Computed values

formula  symmetry  case  theory  result  observed
PbSn3Se4  R3m  -  r2SCAN+rVV10  mean atomic volume 27.5 Å³/atom  -
NbMn  Pm-3m  -  r²SCAN  formation energy from the elements 0.02 eV/atom  -
NaBiTeSe  R3m  -  r2SCAN+rVV10  calculated bandgap energy 1.52 eV  -
Y2B5  P2_1/c  -  r²SCAN  D_calc 4.41 g/cm^3; signed distance to the hull of all other phases (positive above) -28 meV atom⁻¹; cohesion energy 6.27 eV/atom; D(EF) 0.18 per eV per atom  -
WRe(114) surface  P4/nmm  -  r²SCAN  workfunction 4.56 eV  -
LuYGaSbO7  Imma  -  HSE06  calculated minimum vertical gap between the valence and conduction bands 4.37 eV  -
HgPdTe  Pnma  -  r²SCAN  mean atomic volume 25.1 Å³/atom  -
La2ScAlO6  R-3  -  HSE06  calculated minimum vertical gap between the valence and conduction bands 6.06 eV; calculated Eg (with SOC) 6.02 eV  -
Sr4In3Ga4Al3Ge13  P-43n  -  r²SCAN  D_calc 5.21 g/cm^3; signed distance to the hull of all other phases (positive above) 40 meV atom⁻¹; cohesion energy 3.52 eV/atom; D(EF) 0.48 per eV per atom  -
K2TiZnSi2  P-4m2  -  r2SCANh  net spin moment 0.00 μB/atom  -
CuBO2  I-42d  wavelength: 193, thickness: 1200, diameter: 40, bias: 3, gap: HSE06, bands: semilocal  HSE06, without spin-orbit coupling  calculated energy gap of the photodiode's absorbing layer 2.90 eV  -
alpha-GeSe  Pnma  -  r2SCAN+rVV10  mean atomic volume 23.7 Å³/atom  volume 22.57 Å³/atom (diffraction)